Calculated properties

[BEEF-vdW] Ag2 Ca1 (space group No. 74): volume = 24.7 Å³ per atom [experimental value: volume = 23.05 Å³/atom (diffraction)]
[PET-OMat-S (machine-learned potential)] delafossite AgInO2 (space group R-3m), +2.4% uniaxial strain along [1-100]: volume = 15.6 Å³ per atom [experimental value: unstrained AgInO2 (R-3m): volume = 14.63 Å³/atom (diffraction)]
[DFT-r2SCAN] radium telluride (space group No. 225): volume = 47.9 Å³ per atom
[OFR2] Au1 Mg1 Y2 (space group No. 123): volume = 24.3 Å³ per atom